First-principles data

| Formula | Space group | System | experimental value | Functional | Remark | Result |
|---|---|---|---|---|---|---|
| ordered Li3P0.5As0.5 | #187 | - | - | DFT (PBE) | - | calculated band-gap energy 0.65 eV |
| gallium phosphide | - | +2.4% biaxial strain in the (001) plane | unstrained GaP (F-43m): highest zone-centre phonon = 366 cm⁻¹ (300 K, infrared reflectivity) | GFN1-xTB (tight binding) | without LO-TO splitting | highest-frequency Γ mode without LO–TO splitting 290 cm⁻¹ |
| RbOH | P21/m | -0.75% biaxial strain in the (010) plane | - | DFT-LDA | - | average volume per atom 14.8 Å^3/atom |
| MgCuAsBr | #123 | - | - | DFT-LDA | - | average volume per atom 18.7 Å^3/atom |
| SbInSe2Te | - | 2D slab, +2% biaxial strain in its plane | - | DFT (PBEsol) | without LO-TO splitting | highest-frequency Γ mode without LO–TO splitting 182 cm⁻¹ |
| ordered Ga0.25Al0.75N | #6 | - | Ga0.25Al0.75N (alloy, wurtzite, P63mc): band gap = 5.25 eV (film, 300 K, deep-UV photoluminescence) | GW (G0W0@PBEsol) | - | calculated band-gap energy 4.82 eV |
| ordered Ga0.8Al0.2As | #119 | - | - | GFN1-xTB (tight binding) | - | G_VRH 27.89 GPa; E_Hill 71.39 GPa; isotropic Poisson ratio (VRH) 0.280; empirical-model Hv 4.212 GPa; polycrystalline P-wave velocity 4.360 km/s; transverse sound velocity vt of the polycrystalline aggregate 2.411 km/s |
| Ba3Re2MnO9 | #194 | - | - | PBE+U | - | average volume per atom 14.3 Å^3/atom |
| WReS2Se2 | #6 | +4.5% biaxial strain in the (001) plane, other dimensions held | - | PBE+D3(BJ) | - | strain energy 36.48 meV atom⁻¹; mean in-plane stress (negative in compression) 6.704 GPa |
| WMoS2Se2 | #6 | +3% biaxial strain in the (001) plane | WMoS2Se2 (alloy, P63/mmc): optical gap = 1.74 eV (nanostructure, UV-Vis absorbance) | rev-vdW-DF2 | - | calculated band-gap energy 0.54 eV |
| Sr6CN2Se | #123 | on the lattice of Sr6CN2Te | - | DFT (PBEsol) | - | calculated band-gap energy 0.00 eV |
| CaNdZnTaO6 | #216 | - | - | SevenNet-l3i5 (machine-learned potential) | - | minimum optical phonon frequency ω_min at the Γ point (imaginary modes negative) -257.2 cm⁻¹ |
| Zn3S2Se | #156 | at 6 GPa | - | SevenNet-0 (machine-learned potential) | - | average volume per atom 19.7 Å^3/atom |
| SrNb2C2 | #10 | -1% biaxial strain in the (010) plane | - | r2SCAN meta-GGA | - | average volume per atom 17.3 Å^3/atom |
| FeCoPtNi | #47 | - | - | PET-OMat-S (machine-learned potential) | - | G_VRH 96.28 GPa; E_Hill 244.8 GPa |
| In2GaP3 | #44 | -0.8% uniaxial strain along [001] | - | DFT (PBEsol) | without LO-TO splitting | highest-frequency Γ mode without LO–TO splitting 362 cm⁻¹ |